| crystal | space group | case | method | remark | computed bandgap energy [eV] | experiment |
|---|---|---|---|---|---|---|
| Ga7AlTe2Se6 | P3m1 | at 6 GPa | mBEEF | - | 0.79 | - |
| LaPdAuSn2 | P4/nmm | +1.5% uniaxial strain along [110] | HSE06 | - | 0.00 | - |
| WVTe4 | Cmm2 | - | OFR2 | - | 0.00 | - |
| C3I3N3 | R-3c | at 3 GPa | DD-r²SCANH | - | 3.98 | - |
| Pb2SnSSe2 | Imm2 | - | PBE0 | - | 0.76 | - |
| tetragonal HfPb4Ba2O8 | I4/mmm | - | r2SCAN | - | 1.24 | - |
| triclinic C13H6S12 | P-1 | - | HSE06+D3 | - | 1.96 | - |
| trigonal In3Au3Ni3Pd | P3m1 | -0.8% biaxial strain in the (0001) plane | AM05 | - | 0.00 | - |
| BaCuAg2In | I4mm | - | BEEF-vdW | - | 0.00 | - |
| Ti2CrCN2 | Fmm2 | at 8 GPa | N12-SX | - | 0.00 | - |
| triclinic C14H4S12 | P-1 | at 4 GPa | HSE06+D3(BJ) | - | 1.57 | - |
| trigonal Pb2Sn4STe5 | P3m1 | - | Hartree-Fock | - | 4.18 | - |
| trigonal In6TeSe2S3 | P3m1 | -3% uniaxial strain along [11-20] | HSE06+D3 | - | 0.52 | - |
| tetragonal InAlCuAgS4 | I-4 | - | HSE06 | - | 1.74 | - |
| rhombohedral Sn2FeLiO6 | R3 | spins 120° spiral | PBEsol | doubtful | 0.79 | - |
| SnReS4 | P2/m | on the lattice of SnReSe4 | rev-vdW-DF2 | - | 0.00 | - |
| tetragonal Zn2PbMg2Te5 | I-4m2 | - | MN15 | - | 2.73 | - |
| orthorhombic plumbous chloride | - | - | HSE06 | - | 4.87 | band gap = 4.86 eV (probably a direct gap, at an unstated temperature, from optical spectra, on microcrystals embedded in NaCl) |
| orthorhombic Cu4CaSbAs | Cmmm | at 12 GPa | PBEsol | - | 0.00 | - |
| trigonal GaFeRbF6 | P312 | +1.2% shear strain between [0001] and [1-100] | HSE06 | doubtful: the cells may differ in a second way, such as a distortion that only some of them made, so their differences needn't come from the stated change | 3.56 | - |
| rhombohedral Al3BN4 | R3m | - | revTPSS | - | 2.94 | - |
| Na2UO4 | Pbam | +3% shear strain between [010] and [100] | DD-r²SCANH+SOC | - | 4.84 | - |
| monoclinic AlInTe2 | Cm | +3% uniaxial strain along [100], other dimensions held | GAM | doubtful: it relaxed to a cell whose proportions differ from the given one's by over 8% | 1.32 | - |
| monoclinic Co2Y2Mg3 | C2/m | +1.5% biaxial strain in the (010) plane | PBEsol+DMFT | - | 0.00 | - |